Simulation summary

Formula & Symmetry & System & measured & Method & Result \\
\hline
sodium (Na) & Im$\bar{3}$m & - & band gap 0 eV (bcc, a metal, no gap) & PW91 & theoretical E$_{g}$ 0.0 eV \\
B1 lead(II) selenide & - & -0.8% biaxial strain in the (001) plane & unstrained PbSe (halite, Fm-3m): band gap 0.27 eV & GW (G0W0 from PBE) & theoretical E$_{g}$ 0.5 eV \\
ZrTi3N4 & Pm-3m & - & - & PBEsol & B$_{0}$ 286 GPa \\
half-Heusler ScNiSb & F-43m & +1% biaxial strain in the (111) plane & unstrained ScNiSb (MgAgAs type (half-Heusler), F-43m): a = 6.065 Å & PBEsol & a 6.063 angstrom; density 6.718 g/cc; average nearest-neighbor distance ⟨d$_{NN}$⟩ 2.602 angstrom; shortest bond length from Sc to its first coordination sphere 2.600 angstrom; distance from Sc to its farthest first-shell neighbor 2.634 angstrom; out-of-plane strain normal to (111) -0.639 % \\
Cu$_{2}$LiSi & Fm$\bar{3}$m & - & volume 12.04 Å³/atom (diffraction) & LDA & volume 11 A^3/atom \\
fluorite cadmium(II) fluoride & - & - & smallest direct gap 8.7 eV & PBEsol+D3 & theoretical minimum direct band gap 3.456 eV \\
In2AlN3 & P-3m1 & - & - & WC & theoretical minimum direct band gap 1.172 eV \\
MgO$_{2}$Zn & P3m1 & +4.5% uniaxial strain along [0001] & - & PBEsol & lowest ω$_{opt}$(Γ) (< 0 if imaginary) 124.6 cm-1; lattice thermal conductivity at 300 K, averaged over x, y and z 41.07 W/m·K; κ$_{lat}$ ⊥ c at 300 K 46.09 W/m·K; lattice contribution to the c-axis thermal conductivity at 300 K 31.02 W/m·K; average κ$_{L}$ at 300 K (isotopically pure) 44.39 W/m·K \\
AlN$_{2}$Sc & P3m1 & - & - & PBEsol & volume 12 A^3/atom \\
w-boron nitride & P6$_{3}$mc & - & BN (hexagonal, P63/mmc): band gap 5.96 eV (indirect) & HSE06@PBE & theoretical E$_{g}$ 6.6 eV \\
lanthanum trialuminide (LaAl$_{3}$) & P6$_{3}$/mmc & - & density 4.12 g/cm³ (X-ray density), a = 6.667, c = 4.616 Å (Ni3Sn type, X-ray powder diffraction) & r2SCAN & density 3.676 g/cc; average nearest-neighbor distance ⟨d$_{NN}$⟩ 2.886 angstrom; a 5.018 angstrom; c 9.109 angstrom; ⟨d$_{NN}$⟩ (La site, 11-fold coordination) 3.121 angstrom \\
YScGaN3 & P3m1 & - & - & PBE & directional harmonic mean hole mass ⟨1/m$_{h}$*⟩⁻¹ 0.653 m_e \\
gallium(III) phosphide (GaP) & - & - & volume 20.24 Å³/atom (diffraction) & PET-MAD-S 1.6 (machine-learned potential) & volume 20 A^3/atom \\
magnesium silicide (Mg$_{2}$Si) & Fm$\bar{3}$m & +1% uniaxial strain along [111] & unstrained Mg2Si (Fm-3m): smallest direct gap 2.17 eV (roughly, at 77 K, by reflectivity) & HSEsol & theoretical minimum direct band gap 2.481 eV \\
In$_{3}$Pt$_{2}$ & P$\bar{3}$m1 & - & - & r2SCAN & formation enthalpy -0.6 eV/atom \\
BeS$_{2}$Zn & P$\bar{4}$m2 & - & - & SCAN & m$_{e}$* 0.40 m_e \\
RuCuTi2 & P4/mmm & - & - & PBEsol & volume 14 A^3/atom \\
B3 aluminium phosphide & - & +2% uniaxial strain along [001], other dimensions held & unstrained AlP (F-43m): band gap 2.45 eV (300 K) & GW (G0W0 from LDA) & theoretical E$_{g}$ 2.3 eV \\
wurtzite GeC & P63mc & +1% biaxial strain in the (0001) plane & - & PET-OMAD-S+D3(BJ) (machine-learned potential) & energy relative to the unstrained structure 3.550 meV atom⁻¹; mean biaxial stress (tension positive) 4.760 GPa \\
cubic perovskite potassium calcium fluoride & - & - & - & PBEsol & Hill-averaged shear modulus G$_{H}$ 26.78 GPa; E$_{VRH}$ 68.80 GPa; c$_{11}$ 121.2 GPa; c$_{12}$ 19.24 GPa; c$_{44}$ 16.87 GPa; maximum phonon frequency at Γ (simulation cell) 490.1 cm-1 \\
CLa$_{2}$ & R$\bar{3}$m & - & - & r2SCAN & volume 28 A^3/atom \\
CuAu-ordered AlGaN$_{2}$ & P$\bar{4}$m2 & - & - & WC & theoretical minimum direct band gap 2.784 eV \\
Ni3Pd & P63/mmc & - & - & PBE & DOS near E$_{F}$ (about ±0.2 eV) 1.926 states/eV per atom; spin polarization near the Fermi level -83.09 %; maximum atom-resolved spin moment 0.725 μB \\
cristobalite-type boron arsenate & - & at 9 GPa & - & r2SCAN & volume change -12.48 % \\